Simulation summary

ZnSc4Hf(AsO4)6 (space group Cm), (010)-oriented surface by DFT-r2SCAN → E_surf 1.55 J/m²
ReMnCo2 (space group Cmcm) by DFT-r2SCAN → bulk elastic modulus 220 GPa
Cd2Be3Se4S (space group Cmc21), (100)-oriented surface by r2SCAN+rVV10 → E_surf 0.52 J/m²
Ni8Cu6Zn (space group P-3m1) by DFT-r2SCAN (remark: the magnetic order is undecided) → maximum atomic magnetic moment μ_max 0.84 Bohr magnetons, saturation magnetization 0.00 T, Fermi-level spin polarization magnitude 0.00 %, energy of the lowest non-ferromagnetic order relative to the ferromagnetic state -1 meV per magnetic atom
CoPt (space group Cmcm) by DFT-r2SCAN → maximum atomic magnetic moment μ_max 2.21 Bohr magnetons, saturation magnetization 1.10 T, Fermi-level spin polarization magnitude 58 %, energy of the lowest non-ferromagnetic order relative to the ferromagnetic state 54 meV per magnetic atom [measured: CoPt (L1_0, P4/mmm): saturation magnetisation 1.01 T (298 K); CoPt (P4/mmm): ordered moment 1.7 μB (powder, for Co, neutron diffraction)]
LaRh (space group Cmcm) by DFT-r2SCAN → cell volume per atom 23.6 Å³/atom
Li2CaMgAl2N4 (space group P-1) by r2SCAN+U ΔSCF, scaled to measurement → estimated lowest 4f→5d absorption energy of Ce³⁺ 1.87 eV
MgPdCd2 (space group I4/mmm) by DFT-r2SCAN → theoretical density 8.20 g/cc, E_hull (compound itself excluded from the hull) 10 meV/atom, atomisation energy per atom 2.35 eV atom⁻¹, density of states at the Fermi level 0.23 per eV per atom
Cd3Zn2TeSe4 (space group Imm2) by r2SCAN+rVV10 → computed smallest direct band-gap energy Eg,dir 0.83 eV
RhZr2N2Se2 (space group R-3m), (10-17)-oriented surface by DFT-r2SCAN → work function 4.70 eV
NiTeSe (space group P3m1) by r2SCAN+rVV10 → bulk elastic modulus 61 GPa
NaSn2I3Br2 (space group Cmcm), (100) surface by DFT-r2SCAN → E_surf 0.09 J/m²
YCo4B (space group P6/mmm), (21-30)-oriented surface by DFT-r2SCAN → E_surf 2.25 J/m²
Na2O2 (space group I41/acd), ion: H, by: interstitial, directions: 3 by r2SCAN (on a learned potential's structures, which DFT didn't relax again where its forces were small, with any size correction from that potential's own relaxations) → 3D migration barrier of interstitial H 0.52 eV
Ti5Nb4Pt6B18 (space group R-3m) by DFT-r2SCAN → theoretical density 9.70 g/cc, E_hull (compound itself excluded from the hull) 62 meV/atom, atomisation energy per atom 6.69 eV atom⁻¹
Li4MgO3 (space group Ibca) by DFT-HSE06 → computed VBM–CBM gap 5.99 eV